GaAl3PAs3 (Cm), -0.8% uniaxial strain along [010]; PBE0@PBE; calculated smallest direct gap 2.820 eV
cubic O3SrTi, P = 20 GPa; GW (G0W0@PBE); calculated smallest direct gap 3.851 eV; vs measured: O3SrTi (perovskite, Pm-3m) at ambient pressure: smallest direct gap = 3.75 eV (ellipsometry)
HfO3Sr (Pm-3m), fixed SrTiO3 cell; HSEsol; calculated smallest direct gap 5.555 eV; vs measured: HfO3Sr (Pnma): band gap = 6.1 eV (film, spectroscopic ellipsometry)
LuO8Si2Ta (I-4m2), fixed LaSi2TaO8 cell; PBE; calculated smallest direct gap 3.306 eV
Se2Te3Zn5 (R3m); PBE; calculated smallest direct gap 0.445 eV
Cd2TiGeO6 (R3), +2% biaxial strain in the (0001) plane, other dimensions held; PBE+U; calculated smallest direct gap 2.062 eV
ilmenite-type MgGeO3 (R-3); HSE06; calculated smallest direct gap 6.301 eV; vs measured: MgGeO3 (Pbca): optical gap = 5.68 eV (polycrystal, 295 K, diffuse reflectance)
Al2O6PbZr (R32); LDA; calculated smallest direct gap 2.810 eV
AlLu2N3 (P-3m1), P = 3 GPa; r2SCAN; calculated smallest direct gap 1.874 eV
S5SeSn2Ti (P3m1); LDA (remark: doubtful: the gap is so narrow that the bands may be crossed or inverted); calculated smallest direct gap 0.229 eV
HfTiSe4 (P-4m2); PW91 (remark: doubtful: the gap is so narrow that the bands may be crossed or inverted); calculated smallest direct gap 0.110 eV
MoS2, two-dimensional structure, uniaxial Δa/a0 = +3% at fixed transverse dimensions, with a the shortest lattice vector; HSE06; calculated smallest direct gap 2.101 eV
GeSi (P3m1); LDA; calculated smallest direct gap 1.036 eV
orthorhombic tridymite (SiO2) (C2221); PBEsol; calculated smallest direct gap 5.554 eV; vs measured: SiO2 (P42/mnm): optical gap = 8.75 eV (single crystal, 290 K, optical absorption threshold)
O3SiZn (Ibam), uniaxially strained by +1% along [010], zero transverse strain; PBEsol; calculated smallest direct gap 3.526 eV
GaInSSe (P3m1); PBE+D3(BJ); calculated smallest direct gap 0.691 eV